{"compound": "Hg3Be5S7Se", "space_group": "P3m1, No. 156", "system": "under biaxial strain of +2.4% in the (10-10) plane", "method": "r2SCAN+D3(BJ)", "calculated direct gap E_g,dir [eV]": 0.452}
{"compound": "Ba3SSe2", "space_group": "Immm, No. 71", "method": "GGA-PBEsol", "calculated direct gap E_g,dir [eV]": 2.032}
{"compound": "InAl3O6", "space_group": "C2/m", "method": "r2SCAN meta-GGA", "calculated direct gap E_g,dir [eV]": 4.149}
{"compound": "ordered AlAs0.75Sb0.25", "space_group": "R3m, No. 160", "method": "N12", "calculated direct gap E_g,dir [eV]": 0.816}
{"compound": "C30H36Br2N2O4", "space_group": "P-1", "system": "at 1 GPa", "method": "rVV10", "remark": "doubtful: the cell isn't fully relaxed", "calculated direct gap E_g,dir [eV]": 1.635}
{"compound": "In2PbCl2Br2", "space_group": "C2/m, No. 12", "system": "under biaxial strain of +1.2% in the (001) plane", "method": "HSE06 hybrid DFT", "calculated direct gap E_g,dir [eV]": 2.360}
{"compound": "CsLiZnTe2", "space_group": "I-4m2", "method": "DD-RSH-CAM", "calculated direct gap E_g,dir [eV]": 2.964}
{"compound": "ordered GaTe0.5S0.5", "space_group": "P-3m1, No. 164", "system": "+1.6% axial strain in the [1-100] direction", "method": "HSE06+D3", "calculated direct gap E_g,dir [eV]": 0.647, "energy difference ΔE with respect to the unstrained lattice [meV atom⁻¹]": 1.615, "uniaxial stress (tension positive) [GPa]": 1.355}
{"compound": "CdZn3S4", "space_group": "I-42m", "expt.": "Cd0.25Zn0.75S (alloy, P63mc): band gap = 3.2 eV (film, optical absorption)", "method": "HSE06 hybrid DFT", "calculated direct gap E_g,dir [eV]": 2.922}
{"compound": "Cs2InH5", "space_group": "P4/mmm", "system": "+2% uniaxial strain along [110], other dimensions held", "method": "HSE06 hybrid DFT", "calculated direct gap E_g,dir [eV]": 2.906, "m_h* (harmonic average over directions) [m_0]": 0.815, "energy difference ΔE with respect to the unstrained lattice [meV atom⁻¹]": 0.408, "uniaxial stress (tension positive) [GPa]": 0.411}
{"compound": "Rb3KCu2Sb2", "space_group": "Pm, No. 6", "system": "-1.2% axial strain in the [100] direction", "method": "r2SCAN meta-GGA", "calculated direct gap E_g,dir [eV]": 1.400}
{"compound": "Ge2In2S5", "space_group": "P-3m1, No. 164", "method": "r2SCAN meta-GGA", "calculated direct gap E_g,dir [eV]": 0.946}
{"compound": "CdHg5S2Se4", "space_group": "P1, No. 1", "method": "HSE06 hybrid DFT", "calculated direct gap E_g,dir [eV]": 0.266}
{"compound": "Cs2TlAlCl6", "space_group": "Fm-3m, No. 225", "system": "cell parameters taken from Cs2TlRhCl6", "method": "revM06", "calculated direct gap E_g,dir [eV]": 6.805}
{"compound": "C10H8N2S2", "space_group": "P21/c, No. 14", "system": "at 0.5 GPa", "method": "GW (G0W0 from r2SCAN)", "calculated direct gap E_g,dir [eV]": 5.044}
{"compound": "cubic CaSiO3 perovskite", "system": "at 6 GPa", "method": "HSE06 hybrid DFT", "calculated direct gap E_g,dir [eV]": 7.314, "m_h* (harmonic average over directions) [m_0]": 0.846}